Calculated properties

at 0 K, r2SCAN+rVV10 predicts that LiMoO3(OH)·H2O [No. 4] has a largest clamped Pockels coefficient r of 17.54 pm/V, a clamped n³r in the best direction of 133.7 pm/V and a largest clamped n³r over the permittivity along the field of 11.93 pm/V.
r2SCAN+rVV10 gives sodium tetrafluoroborate [No. 141] a volume of 11.0 Å³/atom. Measurements on NaBF4 (Cmcm) find a volume of 12.11 Å³/atom (diffraction).
r2SCAN+rVV10 gives BaAs [No. 225] a density of 4.70 g/cm³, an energy above competing phases of 373 meV/atom, a cohesive energy of 3.57 eV/atom and a states at Fermi level of 1.44 per eV per atom.
r2SCAN+rVV10 gives BiBrF2 [P21/m] a volume of 21.2 Å³/atom.
DFT-r2SCAN gives NaAlSi3O8 [P-4] a static permittivity of 4.6. Experiment gives NaAlSi3O8 (albite, P-1) a static permittivity of 5.5 (ceramic, at microwave frequency).
r2SCAN+rVV10 gives Ac2Al2I [No. 166] a density of 6.58 g/cm³, an energy above competing phases of -45 meV/atom, a cohesive energy of 4.20 eV/atom and a states at Fermi level of 0.33 per eV per atom.
r2SCAN+U+V predicts that Fe3Se2S4 [No. 14] (element: Fe) has a mean U by linear response in r2SCAN of 7.56 eV and a mean V to the ligands by linear response in r2SCAN of 0.56 eV.
r2SCAN, for the best-conducting or the mean polarisation gives Na7HgCd [No. 22] an energy of the lowest plasmon for the best-conducting or the mean polarisation of 6.85 eV.
DFT-r2SCAN predicts that Re3Ru [No. 44] has a calculated band gap of 0.00 eV.
DFT-r2SCAN predicts that ZrVGe [No. 129] has a net moment of 0.00 μB/atom.
Boltzmann equation in PET-MAD, on a structure that the potential relaxed and DFT didn't predicts that Na2ThP2 [No. 164] (temperature: 300) has a share of the lattice thermal conductivity that is tunnelling between modes at 300 K by the Boltzmann equation in a learned potential of 1 %, a share of the heat-carrying phonons' scattering that is by four-phonon collisions at 300 K by the Boltzmann equation in a learned potential of 5 % and a free path beyond which half of the heat is carried at 300 K by the Boltzmann equation in a learned potential of 66.6 nm.
r2SCAN+rVV10 gives Tl2CdSiTe4 [No. 121] a lowest optical vibration of 26 cm⁻¹ and a highest vibration at Γ, with the longitudinal shift of 347 cm⁻¹.
r2SCAN+rVV10 predicts that YInTe [P4/nmm] has a volume of 27.8 Å³/atom.
isotropic Eliashberg theory in PBEsol gives YSc2S3 [P63/mmc] a superconducting temperature by isotropic Eliashberg theory of 1.5 K.
r2SCAN+rVV10 predicts that Li2SiS3 [Cmc21] has a static permittivity of 6.6.
r2SCAN+rVV10 predicts that InGa2AsTe3 [No. 8] has an energy of formation of -0.37 eV/atom.
DFT-r2SCAN predicts that Ta6PtSn [No. 200] has a volume of 17.9 Å³/atom.
HSE06, on the structure from r2SCAN, of the electrons alone, at long wavelengths gives La2GeF2 [No. 164] a refractive index in HSE06 of 3.007 and a birefringence in HSE06 of 1.016.
DFT-r2SCAN gives KLaTi2O6 [No. 38] a volume of 11.9 Å³/atom.
r2SCAN+rVV10 gives Rb3Ba3SbAs2 [No. 189] a density of 4.34 g/cm³ and a cohesive energy of 2.95 eV/atom.
DFT-r2SCAN gives K2Na3(CN2)2(N3) [No. 12] an electronic permittivity of 2.71, a lowest optical vibration of 51 cm⁻¹, a highest vibration at Γ, with the longitudinal shift of 2200 cm⁻¹ and a frequency of Na in step with its own copies of 147 cm⁻¹.
r2SCAN+rVV10 gives rhombohedral perovskite cesium germanium bromide a lowest optical vibration at Γ of 38 cm⁻¹, a highest vibration at Γ, with the longitudinal shift of 210 cm⁻¹ and a mean frequency of the polar vibrations of 65 cm⁻¹.
DFT-r2SCAN predicts that AcThSnI [No. 160] has an energy of formation of -0.83 eV/atom.
DFT-HSE06 gives Tl2SiP2 [No. 72] a calculated band gap of 0.00 eV.
r2SCAN+rVV10 predicts that SrRhIO6 [P312] has a volume of 13.9 Å³/atom.
DFT-r2SCAN predicts that Li2AuIn [F-43m] has a net moment of 0.00 μB/atom.
r2SCAN+rVV10 gives BaBr2F [C2/m] a calculated band gap of 2.25 eV.
DD-r2SCANH with spin-orbit coupling predicts that RbGaO2 [No. 33] has a calculated band gap of 6.64 eV.
phonons alone in r2SCAN, at 300 K gives Li2IrGa [No. 216] a mean free path of electrons at 300 K in r2SCAN of 15.5 nm.
DFT-r2SCAN predicts that Sb2BrClF4 [Pm] has a calculated least direct gap of 4.61 eV.
DFT-r2SCAN gives ordered Mg1.5Cd1.5Ag6Al [No. 155] a calculated band gap of 0.00 eV.
r2SCAN, static, by perturbation theory gives LaAcO2F2 [P-4m2] a powder-averaged static d of 4.67 pm/V and a largest static d for like polarisations of 6.38 pm/V.